First-principles data

SiCO₄ (space group P2), under biaxial strain of +4.5% in the (001) plane
functional: DFT (r2SCAN)
calculated energy band gap: 6.72 eV

K2AgF4 (space group C2/m)
functional: optB88-vdW
V/N: 16.7 Å^3/atom
experimental value: K2AgF4 (Cmce): volume = 17.95 Å³/atom (200 K, diffraction)

MnCoNi₆ (space group Pmm2)
functional: MEAM (force field)
V/N: 11.2 Å^3/atom

Mg3CdO4 (space group Pm-3m), at 6 GPa
functional: DFT-PBEsol
lattice parameter a: 4.343 Å
density: 5.053 g/cm^3
nearest-neighbor distance averaged over all atoms: 2.172 Å
d_min(Mg–first shell): 2.172 Å
d_max from Mg to its first coordination shell: 2.172 Å
ΔV/V0: -3.526 %